Calculated properties

compound	symmetry	system	functional	remark	result	measured
As2Te3	P31	-	r²SCAN+rVV10	-	cell volume per atom 30.6 A^3/atom	As2Te3 (C2/m): volume = 28.47 Å³/atom (diffraction)
(0 0 1) orthorhombic Cd1 Fr2 Mg1 Nd2 Po6 surface	Amm2, no. 38	-	r²SCAN+rVV10	may be polar	γ_surf 0.39 J m-2	-
orthorhombic Ir1 O6 Ru2	Pnnm, no. 58	-	r²SCAN	-	net spin moment 0.00 Bohr magnetons per atom	-
tetragonal Pd21 V4	I4/m, no. 87	-	r²SCAN	-	net spin moment 0.26 Bohr magnetons per atom	-
orthorhombic F8 Mn3	Cmmm, no. 65	-	r²SCAN+U	-	net spin moment 1.18 Bohr magnetons per atom	-
SbB2CO6	P1	-	r²SCAN+rVV10	-	cell volume per atom 12.2 A^3/atom	-
Mn6FeIr4Ga	I-4m2	-	r²SCAN	-	net spin moment 0.32 Bohr magnetons per atom	-
trigonal Mn3 P2 S7	P3m1, no. 156	-	r²SCAN+rVV10	-	cell volume per atom 22.2 A^3/atom	-
Sr2CoPdAs2	P-6m2	double counting: fixed, bands: r2scan, kelvin: 600	r²SCAN+DMFT at 600 K with a fixed double counting, paramagnetic	-	DMFT gap in the paramagnetic phase 0.0 eV; largest long-lived local moment of the paramagnet along a single axis from dynamical mean-field theory 1.37 Bohr magnetons; largest equal-time local moment along one axis in DMFT 1.69 Bohr magnetons	-
orthorhombic P4 Ru3	Pmn21, no. 31	-	r²SCAN+rVV10	-	mass per unit volume 6.99 g/cm³; decomposition energy (negative if stable) 144 meV/atom; crystal binding energy relative to isolated atoms 5.42 eV atom⁻¹; density of states at the Fermi level 0.50 per eV per atom	-
orthorhombic Sc2 Zr1	Cmcm, no. 63	-	r²SCAN	the magnetic order is undecided	net spin moment 0.20 Bohr magnetons per atom	-
Ta2MoSi2N6	P63/mmc	-	r²SCAN	-	net spin moment 0.00 Bohr magnetons per atom	-